| Formula | Space group | Case | expt. | Functional | Remark | Result |
|---|---|---|---|---|---|---|
| Rb2MgSnTe4 | I-42m | temperature: 300 | - | Boltzmann equation in the hybrid HSE06 | - | mean lattice thermal conductivity at 300 K by the Boltzmann equation in HSE06 0.76 W/(m K); lattice thermal conductivity in its worst direction at 300 K by the Boltzmann equation in HSE06 0.46 W/(m K); ratio of the best direction's lattice thermal conductivity to the worst's at 300 K by the Boltzmann equation in HSE06 2.98; mean width of the phonons, as a share of their frequency, at 300 K by the Boltzmann equation in HSE06 2.97 %; share of the lattice thermal conductivity that is tunnelling between modes at 300 K by the Boltzmann equation in HSE06 10.19 % |
| Zn2InPSe2 | P3m1 | temperature: 300 | - | Boltzmann equation in the hybrid HSE06 | - | mean lattice thermal conductivity at 300 K by the Boltzmann equation in HSE06 13.47 W/(m K); lattice thermal conductivity in its worst direction at 300 K by the Boltzmann equation in HSE06 12.59 W/(m K); ratio of the best direction's lattice thermal conductivity to the worst's at 300 K by the Boltzmann equation in HSE06 1.10; mean width of the phonons, as a share of their frequency, at 300 K by the Boltzmann equation in HSE06 0.83 %; share of the lattice thermal conductivity that is tunnelling between modes at 300 K by the Boltzmann equation in HSE06 0.67 % |
| potassium bismuthate (KBiO3) | Cmcm | temperature: 300 | - | Boltzmann equation in the hybrid HSE06 | - | mean lattice thermal conductivity at 300 K by the Boltzmann equation in HSE06 10.73 W/(m K); lattice thermal conductivity in HSE06 at 300 K in the worst direction 2.22 W/(m K); ratio of the lattice thermal conductivity in HSE06 at 300 K in the best direction to that in the worst 9.1; mean width of the phonons, as a share of their frequency, in HSE06 at 300 K 1.9 %; share of the lattice thermal conductivity that is tunnelling between modes at 300 K by the Boltzmann equation in HSE06 2.19 % |
| Zn7O6S | C2 | temperature: 300 | - | Boltzmann equation in the hybrid HSE06 | - | mean lattice thermal conductivity at 300 K by the Boltzmann equation in HSE06 24.65 W/(m K); lattice thermal conductivity in HSE06 at 300 K in the worst direction 23.6 W/(m K); ratio of the best direction's lattice thermal conductivity to the worst's at 300 K by the Boltzmann equation in HSE06 1.10; mean width of the phonons, as a share of their frequency, at 300 K by the Boltzmann equation in HSE06 1.14 %; share of the lattice thermal conductivity that is tunnelling between modes at 300 K by the Boltzmann equation in HSE06 1.58 % |
| LiBe2BO4 | I-42m | temperature: 300 | - | Boltzmann equation in the hybrid HSE06 | - | mean lattice thermal conductivity at 300 K by the Boltzmann equation in HSE06 88.69 W/(m K); lattice thermal conductivity in its worst direction at 300 K by the Boltzmann equation in HSE06 87.00 W/(m K); ratio of the best direction's lattice thermal conductivity to the worst's at 300 K by the Boltzmann equation in HSE06 1.06; mean width of the phonons, as a share of their frequency, at 300 K by the Boltzmann equation in HSE06 0.30 %; share of the lattice thermal conductivity that is tunnelling between modes at 300 K by the Boltzmann equation in HSE06 0.34 % |
| KFePtO4 | P2/m | temperature: 300 | - | Boltzmann equation in the hybrid HSE06 | without scattering by spins | mean lattice thermal conductivity at 300 K by the Boltzmann equation in HSE06 8.80 W/(m K); lattice thermal conductivity in its worst direction at 300 K by the Boltzmann equation in HSE06 2.24 W/(m K); ratio of the best direction's lattice thermal conductivity to the worst's at 300 K by the Boltzmann equation in HSE06 6.99 |
| MgCo2O4 | Fd-3m | temperature: 300 | - | Boltzmann equation in the hybrid HSE06 | - | mean lattice thermal conductivity at 300 K by the Boltzmann equation in HSE06 72.05 W/(m K); lattice thermal conductivity in HSE06 at 300 K in the worst direction 72.0 W/(m K); ratio of the best direction's lattice thermal conductivity to the worst's at 300 K by the Boltzmann equation in HSE06 1.00; mean width of the phonons, as a share of their frequency, at 300 K by the Boltzmann equation in HSE06 0.38 %; share of the lattice thermal conductivity that is tunnelling between modes at 300 K by the Boltzmann equation in HSE06 1.46 % |
| Mg3Zn5O8 | P3m1 | temperature: 300 | - | Boltzmann equation in the hybrid HSE06 | - | mean lattice thermal conductivity at 300 K by the Boltzmann equation in HSE06 32.51 W/(m K); lattice thermal conductivity in HSE06 at 300 K in the worst direction 16.72 W/(m K); ratio of the lattice thermal conductivity in HSE06 at 300 K in the best direction to that in the worst 2.4; mean width of the phonons, as a share of their frequency, in HSE06 at 300 K 0.8 %; share of the lattice thermal conductivity that is tunnelling between modes at 300 K by the Boltzmann equation in HSE06 0.92 % |
| Y3ScO6 | Ia-3 | temperature: 300 | - | Boltzmann equation in the hybrid HSE06 | - | mean lattice thermal conductivity at 300 K by the Boltzmann equation in HSE06 8.26 W/(m K); lattice thermal conductivity in HSE06 at 300 K in the worst direction 8.30 W/(m K); ratio of the best direction's lattice thermal conductivity to the worst's at 300 K by the Boltzmann equation in HSE06 1.00; mean width of the phonons, as a share of their frequency, at 300 K by the Boltzmann equation in HSE06 1.80 %; share of the lattice thermal conductivity that is tunnelling between modes at 300 K by the Boltzmann equation in HSE06 10.00 % |
| CaGe(BO3)2 | R-3 | temperature: 300 | - | Boltzmann equation in the hybrid HSE06 | - | mean lattice thermal conductivity at 300 K by the Boltzmann equation in HSE06 12.83 W/(m K); lattice thermal conductivity in its worst direction at 300 K by the Boltzmann equation in HSE06 8.33 W/(m K); ratio of the best direction's lattice thermal conductivity to the worst's at 300 K by the Boltzmann equation in HSE06 1.81; mean width of the phonons, as a share of their frequency, at 300 K by the Boltzmann equation in HSE06 1.11 %; share of the lattice thermal conductivity that is tunnelling between modes at 300 K by the Boltzmann equation in HSE06 2.19 % |
| HgZnSn2P4 | I-4 | temperature: 300 | - | Boltzmann equation in the hybrid HSE06 | - | mean lattice thermal conductivity at 300 K by the Boltzmann equation in HSE06 9.04 W/(m K); lattice thermal conductivity in its worst direction at 300 K by the Boltzmann equation in HSE06 8.61 W/(m K); ratio of the best direction's lattice thermal conductivity to the worst's at 300 K by the Boltzmann equation in HSE06 1.08; mean width of the phonons, as a share of their frequency, in HSE06 at 300 K 0.6 %; share of the lattice thermal conductivity that is tunnelling between modes at 300 K by the Boltzmann equation in HSE06 0.55 % |
| NiGeO3 | C2/m | temperature: 300 | - | Boltzmann equation in the hybrid HSE06 | without scattering by spins | mean lattice thermal conductivity at 300 K by the Boltzmann equation in HSE06 21.12 W/(m K); lattice thermal conductivity in HSE06 at 300 K in the worst direction 10.06 W/(m K); ratio of the lattice thermal conductivity in HSE06 at 300 K in the best direction to that in the worst 3.2 |
| beryllium silicate (Be2SiO4) | I-42d | temperature: 300 | - | Boltzmann equation in the hybrid HSE06 | - | mean lattice thermal conductivity at 300 K by the Boltzmann equation in HSE06 84.31 W/(m K); lattice thermal conductivity in its worst direction at 300 K by the Boltzmann equation in HSE06 83.23 W/(m K); ratio of the best direction's lattice thermal conductivity to the worst's at 300 K by the Boltzmann equation in HSE06 1.02; mean width of the phonons, as a share of their frequency, at 300 K by the Boltzmann equation in HSE06 0.32 %; share of the lattice thermal conductivity that is tunnelling between modes at 300 K by the Boltzmann equation in HSE06 0.72 % |
| CaMg2Bi2 | P-3m1 | temperature: 300 | thermal conductivity = 2.91 W/(m K) (polycrystal, 295 K, less the electrons' part, measured total less Wiedemann-Franz electronic part) | Boltzmann equation in the hybrid HSE06 | - | mean lattice thermal conductivity at 300 K by the Boltzmann equation in HSE06 4.45 W/(m K); lattice thermal conductivity in its worst direction at 300 K by the Boltzmann equation in HSE06 4.37 W/(m K); ratio of the best direction's lattice thermal conductivity to the worst's at 300 K by the Boltzmann equation in HSE06 1.06; mean width of the phonons, as a share of their frequency, in HSE06 at 300 K 1.6 %; share of the lattice thermal conductivity that is tunnelling between modes at 300 K by the Boltzmann equation in HSE06 1.27 % |
| TlBiO3 | R3c | temperature: 300 | - | Boltzmann equation in the hybrid HSE06 | - | mean lattice thermal conductivity at 300 K by the Boltzmann equation in HSE06 2.32 W/(m K); lattice thermal conductivity in its worst direction at 300 K by the Boltzmann equation in HSE06 2.16 W/(m K); ratio of the best direction's lattice thermal conductivity to the worst's at 300 K by the Boltzmann equation in HSE06 1.12; mean width of the phonons, as a share of their frequency, at 300 K by the Boltzmann equation in HSE06 5.18 %; share of the lattice thermal conductivity that is tunnelling between modes at 300 K by the Boltzmann equation in HSE06 18.16 % |
| Na2BaGa2O2N2 | P4_2/m | temperature: 300 | - | Boltzmann equation in the hybrid HSE06 | - | mean lattice thermal conductivity at 300 K by the Boltzmann equation in HSE06 5.73 W/(m K); lattice thermal conductivity in HSE06 at 300 K in the worst direction 3.62 W/(m K); ratio of the lattice thermal conductivity in HSE06 at 300 K in the best direction to that in the worst 2.8; mean width of the phonons, as a share of their frequency, in HSE06 at 300 K 1.4 %; share of the lattice thermal conductivity that is tunnelling between modes at 300 K by the Boltzmann equation in HSE06 5.00 % |
| tetragonal lithium metaborate | - | temperature: 300, grain: 20 | - | Boltzmann equation in the hybrid HSE06 | - | mean lattice thermal conductivity at 300 K by the Boltzmann equation in HSE06 36.17 W/(m K); lattice thermal conductivity in its worst direction at 300 K by the Boltzmann equation in HSE06 35.15 W/(m K); ratio of the best direction's lattice thermal conductivity to the worst's at 300 K by the Boltzmann equation in HSE06 1.09; mean width of the phonons, as a share of their frequency, at 300 K by the Boltzmann equation in HSE06 0.76 %; share of the lattice thermal conductivity that is tunnelling between modes at 300 K by the Boltzmann equation in HSE06 1.30 %; mean lattice thermal conductivity in HSE06 at 300 K in grains of 20 nm 11.2 W/(m K) |
| K2BaCu2O3 | Amm2 | temperature: 300 | - | Boltzmann equation in the hybrid HSE06 | - | mean lattice thermal conductivity at 300 K by the Boltzmann equation in HSE06 1.47 W/(m K); lattice thermal conductivity in its worst direction at 300 K by the Boltzmann equation in HSE06 1.22 W/(m K); ratio of the best direction's lattice thermal conductivity to the worst's at 300 K by the Boltzmann equation in HSE06 1.43; mean width of the phonons, as a share of their frequency, in HSE06 at 300 K 3.6 %; share of the lattice thermal conductivity that is tunnelling between modes in HSE06 at 300 K 20 % |
| MgZnF4 | Cmmm | temperature: 300 | - | Boltzmann equation in the hybrid HSE06 | - | mean lattice thermal conductivity at 300 K by the Boltzmann equation in HSE06 9.64 W/(m K); lattice thermal conductivity in its worst direction at 300 K by the Boltzmann equation in HSE06 7.95 W/(m K); ratio of the best direction's lattice thermal conductivity to the worst's at 300 K by the Boltzmann equation in HSE06 1.61; mean width of the phonons, as a share of their frequency, at 300 K by the Boltzmann equation in HSE06 2.30 %; share of the lattice thermal conductivity that is tunnelling between modes at 300 K by the Boltzmann equation in HSE06 4.00 % |
| RhTaO4 | I41md | temperature: 300 | - | Boltzmann equation in the hybrid HSE06 | - | mean lattice thermal conductivity at 300 K by the Boltzmann equation in HSE06 17.73 W/(m K); lattice thermal conductivity in its worst direction at 300 K by the Boltzmann equation in HSE06 17.48 W/(m K); ratio of the best direction's lattice thermal conductivity to the worst's at 300 K by the Boltzmann equation in HSE06 1.04; mean width of the phonons, as a share of their frequency, at 300 K by the Boltzmann equation in HSE06 0.95 %; share of the lattice thermal conductivity that is tunnelling between modes at 300 K by the Boltzmann equation in HSE06 2.23 % |
| bismuth orthovanadate (BiVO4) | P2_1/c | temperature: 300 | BiVO4 (C2/c): thermal conductivity = 1.74 W/(m K) (polycrystal, 96% dense, 295 K, laser flash diffusivity with DSC heat capacity) | Boltzmann equation in the hybrid HSE06 | - | mean lattice thermal conductivity at 300 K by the Boltzmann equation in HSE06 1.35 W/(m K); lattice thermal conductivity in its worst direction at 300 K by the Boltzmann equation in HSE06 1.10 W/(m K); ratio of the best direction's lattice thermal conductivity to the worst's at 300 K by the Boltzmann equation in HSE06 1.65; mean width of the phonons, as a share of their frequency, in HSE06 at 300 K 4.7 %; share of the lattice thermal conductivity that is tunnelling between modes in HSE06 at 300 K 31 % |
| BaMgPt2O6 | P-31m | temperature: 300 | - | Boltzmann equation in the hybrid HSE06 | - | mean lattice thermal conductivity at 300 K by the Boltzmann equation in HSE06 9.00 W/(m K); lattice thermal conductivity in HSE06 at 300 K in the worst direction 2.01 W/(m K); ratio of the lattice thermal conductivity in HSE06 at 300 K in the best direction to that in the worst 6.2; mean width of the phonons, as a share of their frequency, in HSE06 at 300 K 1.2 %; share of the lattice thermal conductivity that is tunnelling between modes at 300 K by the Boltzmann equation in HSE06 2.20 % |
| GaCrVO4F | C2/m | temperature: 300 | - | Boltzmann equation in the hybrid HSE06 | without scattering by spins | mean lattice thermal conductivity at 300 K by the Boltzmann equation in HSE06 22.76 W/(m K); lattice thermal conductivity in HSE06 at 300 K in the worst direction 8.39 W/(m K); ratio of the lattice thermal conductivity in HSE06 at 300 K in the best direction to that in the worst 5.1 |
| Zr2Ta2O9 | Amm2 | temperature: 300 | - | Boltzmann equation in the hybrid HSE06 | - | mean lattice thermal conductivity at 300 K by the Boltzmann equation in HSE06 9.03 W/(m K); lattice thermal conductivity in HSE06 at 300 K in the worst direction 3.76 W/(m K); ratio of the lattice thermal conductivity in HSE06 at 300 K in the best direction to that in the worst 3.5; mean width of the phonons, as a share of their frequency, in HSE06 at 300 K 2.2 %; share of the lattice thermal conductivity that is tunnelling between modes at 300 K by the Boltzmann equation in HSE06 5.61 % |
| LaAlO3 | Imma | temperature: 300, grain: 20 | LaAlO3 (R-3c): thermal conductivity = 9 W/(m K) (295 K) | Boltzmann equation in the hybrid HSE06 | - | mean lattice thermal conductivity at 300 K by the Boltzmann equation in HSE06 9.79 W/(m K); lattice thermal conductivity in its worst direction at 300 K by the Boltzmann equation in HSE06 8.53 W/(m K); ratio of the best direction's lattice thermal conductivity to the worst's at 300 K by the Boltzmann equation in HSE06 1.22; mean width of the phonons, as a share of their frequency, at 300 K by the Boltzmann equation in HSE06 2.17 %; share of the lattice thermal conductivity that is tunnelling between modes at 300 K by the Boltzmann equation in HSE06 7.54 %; mean lattice thermal conductivity in HSE06 at 300 K in grains of 20 nm 6.3 W/(m K) |
| AlCr(BO3)2 | R-3 | temperature: 300 | - | Boltzmann equation in the hybrid HSE06 | without scattering by spins | mean lattice thermal conductivity at 300 K by the Boltzmann equation in HSE06 39.87 W/(m K); lattice thermal conductivity in its worst direction at 300 K by the Boltzmann equation in HSE06 35.87 W/(m K); ratio of the best direction's lattice thermal conductivity to the worst's at 300 K by the Boltzmann equation in HSE06 1.17 |
| 2H-silicon carbide | P6_3mc | temperature: 300 | SiC (6H, P63mc): thermal conductivity = 4.9 W/(cm K) (298 K) | Boltzmann equation in the hybrid HSE06 | - | mean lattice thermal conductivity at 300 K by the Boltzmann equation in HSE06 529.95 W/(m K); lattice thermal conductivity in its worst direction at 300 K by the Boltzmann equation in HSE06 481.74 W/(m K); ratio of the best direction's lattice thermal conductivity to the worst's at 300 K by the Boltzmann equation in HSE06 1.15; mean width of the phonons, as a share of their frequency, at 300 K by the Boltzmann equation in HSE06 0.13 %; share of the lattice thermal conductivity that is tunnelling between modes at 300 K by the Boltzmann equation in HSE06 0.01 % |
| Al2Zr2GeO6(BO3)2 | C2 | temperature: 300 | - | Boltzmann equation in the hybrid HSE06 | - | mean lattice thermal conductivity at 300 K by the Boltzmann equation in HSE06 8.96 W/(m K); lattice thermal conductivity in HSE06 at 300 K in the worst direction 8.20 W/(m K); ratio of the best direction's lattice thermal conductivity to the worst's at 300 K by the Boltzmann equation in HSE06 1.19; mean width of the phonons, as a share of their frequency, at 300 K by the Boltzmann equation in HSE06 1.25 %; share of the lattice thermal conductivity that is tunnelling between modes at 300 K by the Boltzmann equation in HSE06 5.30 % |
| Sr2CoO2I2 | I4/mmm | temperature: 300 | - | Boltzmann equation in the hybrid HSE06+D3 | without scattering by spins | mean lattice thermal conductivity at 300 K by the Boltzmann equation in HSE06 2.64 W/(m K); lattice thermal conductivity in its worst direction at 300 K by the Boltzmann equation in HSE06 0.72 W/(m K); ratio of the best direction's lattice thermal conductivity to the worst's at 300 K by the Boltzmann equation in HSE06 5.00 |
| BeSiS3 | C222_1 | temperature: 300 | - | Boltzmann equation in the hybrid HSE06 | - | mean lattice thermal conductivity at 300 K by the Boltzmann equation in HSE06 23.47 W/(m K); lattice thermal conductivity in its worst direction at 300 K by the Boltzmann equation in HSE06 16.65 W/(m K); ratio of the best direction's lattice thermal conductivity to the worst's at 300 K by the Boltzmann equation in HSE06 1.64; mean width of the phonons, as a share of their frequency, at 300 K by the Boltzmann equation in HSE06 0.48 %; share of the lattice thermal conductivity that is tunnelling between modes at 300 K by the Boltzmann equation in HSE06 0.51 % |
| Si3As4 | C2/m | temperature: 300 | - | Boltzmann equation in the hybrid HSE06 | - | mean lattice thermal conductivity at 300 K by the Boltzmann equation in HSE06 13.80 W/(m K); lattice thermal conductivity in HSE06 at 300 K in the worst direction 2.15 W/(m K); ratio of the lattice thermal conductivity in HSE06 at 300 K in the best direction to that in the worst 14.2; mean width of the phonons, as a share of their frequency, in HSE06 at 300 K 0.4 %; share of the lattice thermal conductivity that is tunnelling between modes at 300 K by the Boltzmann equation in HSE06 0.75 % |
| BeGeN2 | P-4m2 | temperature: 300 | - | Boltzmann equation in the hybrid HSE06 | - | mean lattice thermal conductivity at 300 K by the Boltzmann equation in HSE06 121.02 W/(m K); lattice thermal conductivity in its worst direction at 300 K by the Boltzmann equation in HSE06 69.25 W/(m K); ratio of the best direction's lattice thermal conductivity to the worst's at 300 K by the Boltzmann equation in HSE06 2.12; mean width of the phonons, as a share of their frequency, at 300 K by the Boltzmann equation in HSE06 0.20 %; share of the lattice thermal conductivity that is tunnelling between modes at 300 K by the Boltzmann equation in HSE06 0.00 % |